Computed values

Compound  Symmetry  Case  Functional  Remark  Result  experiment
tetragonal LiAgAl2S4 (lithium silver aluminum sulfide)  I-4, tetragonal  -  PET-MAD-S 1.6 (machine-learned potential)  without LO-TO splitting  highest-frequency Γ mode without LO–TO splitting 433 cm^-1  -
trigonal Ga2Al4N5P  P3m1, trigonal  -  LDA  -  V/N 12 Å^3/atom  -
orthorhombic GaAl3P3Sb  Amm2, orthorhombic  -  HSE06  -  V/N 23 Å^3/atom  -
tetragonal Rb2TeO2F4  I4/m, tetragonal  uniaxial [001] strain of -0.8%  r²SCAN  -  energy difference ΔE with respect to the unstrained lattice 0.055 meV atom⁻¹; σ (uniaxial, tension positive) -0.113 GPa  -
tetragonal MgAu2Se4 (magnesium gold selenide)  I41/a, tetragonal  -  GGA-PBEsol  doubtful  average high-frequency dielectric constant 18.65; directionally averaged long-wavelength refractive index 4.318  -
tetragonal Y-Sc-Cu compound YScCu  I4mm, tetragonal  fixed YScAg cell  HSE06  -  electronic DOS in a window of about ±0.2 eV centered on the Fermi energy 0.599 states/eV per atom; spin polarisation in the vicinity of the Fermi level -7.10 %; largest atomic spin magnetic moment 0.070 μ_B  -
trigonal TiGe2O6  P-31m, trigonal  -  WC  without LO-TO splitting  highest-frequency Γ mode without LO–TO splitting 737 cm^-1  -
tetragonal Cu2CrS4 (copper chromium sulfide)  I-42m, tetragonal  pressurized to 8 GPa  rVV10  -  calculated electronic band gap 0.3 eV  -
tetragonal Ir-Cu-Al compound Ir3CuAl4  P4/mmm, tetragonal  -  SevenNet-0 (machine-learned potential)  -  bulk modulus K 181 GPa  -
monoclinic Cd3HgS3Te  Cm, monoclinic  -  HSE06  -  formation enthalpy -0.6 eV atom⁻¹  -
Pt2IBr3  P1  -1% biaxial strain in the (001) plane  r²SCAN  -  distance from I to its farthest first-shell neighbor 2.619 Å; out-of-plane strain ε_⊥ for the (001) orientation 1.209 %  -
orthorhombic MnCd3O4 (manganese cadmium oxide)  Pmmm, orthorhombic  -  GGA-PBEsol  not the ground state; without LO-TO splitting  highest-frequency Γ mode without LO–TO splitting 441 cm^-1  -
CaPdNiP2  I-4m2  -  HSE06  -  V/N 15 Å^3/atom  -
w-boron arsenide  -  uniaxial [0001] strain of -3%  r²SCAN  -  cell length a 3.374 Å; c-axis lattice parameter 5.411 Å; D_calc 5.337 g cm⁻³; mean nearest-neighbor separation 2.040 Å; min. As–1NN distance 2.040 Å; distance from As to its farthest first-shell neighbor 2.059 Å  unstrained BAs (zincblende, F-43m): density 5.22 g/cm³ (300 K)
chalcopyrite InGaP2  I-42d, tetragonal  -  GFN1-xTB (tight binding)  -  energy per atom referenced to the P-4m2 structure -17.94 meV atom⁻¹  -
hexagonal Ti2Se (titanium selenide)  P63/mmc, hexagonal  fixed Zr2Se cell  HSE06  -  lowest q = 0 optical phonon frequency ν_opt (minus sign if imaginary) 79.62 cm^-1  -
Nb2CN  Imm2  -  MACE-MPA-0 (machine-learned potential)  -  V/N 11 Å^3/atom  -
trigonal W2Mo2S7Se  P3m1, trigonal  -  rVV10  -  lowest q = 0 optical phonon frequency ν_opt (minus sign if imaginary) 16.70 cm^-1  -
cubic Mo-Ti compound MoTi  Pm-3m, cubic  -  r²SCAN  -  V/N 16 Å^3/atom  -
β-zirconium molybdate  -  uniaxial [001] strain of -2.25%  r²SCAN  -  V/N 13 Å^3/atom  unstrained ZrMo2O8 (C2/c): volume 13.00 Å³/atom (diffraction)
anatase (titanium dioxide)  -  uniaxial [001] strain of -0.8%  GGA-PBEsol  without LO-TO splitting  highest-frequency Γ mode without LO–TO splitting 615 cm^-1  unstrained TiO2 (anatase, I41/amd): highest zone-centre phonon 639 cm⁻¹ (powder, Raman)
tetragonal LiLa2AuO2Se2  P-4m2, tetragonal  +2.4% isotropic strain within the (001) plane  GGA-PBEsol  -  lowest q = 0 optical phonon frequency ν_opt (minus sign if imaginary) 31.31 cm^-1  -
IrO2  Pa-3  -  GGA-PBEsol  -  room-temperature resistivity 18 μΩ·cm  IrO2 (P42/mnm): resistivity 30 μΩ cm (295 K)
rhombohedral Zn2Ga2O5 (zinc gallium oxide)  R3m, rhombohedral  -1.5% isotropic strain within the (10-10) plane  HSE06  -  V/N 11 Å^3/atom  -
rhombohedral LiIrBi2O6 (lithium iridium bismuth oxide)  R3, rhombohedral  -3.6% isotropic strain within the (11-20) plane  r²SCAN  without LO-TO splitting  highest-frequency Γ mode without LO–TO splitting 652 cm^-1  -
cubic Pt-Ag compound PtAg3  Pm-3m, cubic  +2% isotropic strain within the (111) plane  mBEEF  doubtful  avg. Fermi velocity v_F 9.564 10⁵ m/s  -
cubic Hf3TiRh4As4 (hafnium titanium rhodium arsenide)  P-43m, cubic  -  r²SCAN  without LO-TO splitting  highest-frequency Γ mode without LO–TO splitting 257 cm^-1  -
orthorhombic ScV2N2 (scandium vanadium nitride)  Immm, orthorhombic  -  r²SCAN  -  formation enthalpy -1.4 eV atom⁻¹  -
trigonal TeAsCl  P3m1, trigonal  -  BEEF-vdW  -  conduction-band effective mass 0.22 m_e  -
rhombohedral MgCd4S5 (magnesium cadmium sulfide)  R3m, rhombohedral  -  r²SCAN  -  lowest q = 0 optical phonon frequency ν_opt (minus sign if imaginary) 29.97 cm^-1  -
stannite-type Cu2CdSiTe4  -  -  HSE06  -  calculated minimum direct band gap 1.282 eV  -
Hf2ZrTiO8  Cmm2  -2.4% biaxial strain in the (001) plane  GGA-PBEsol  -  lowest q = 0 optical phonon frequency ν_opt (minus sign if imaginary) 49.87 cm^-1; average high-frequency dielectric constant 5.612; directionally averaged long-wavelength refractive index 2.369  -